Calculated properties

r2SCAN+D3(BJ)-ATM run on B1 CaTe finished: cell volume per atom = 31.9 Å³/atom; vs measured: volume = 31.93 Å³/atom (diffraction)
GGA-PBEsol run on SnSi4Ge5 (Imm2) finished: cell volume per atom = 22.7 Å³/atom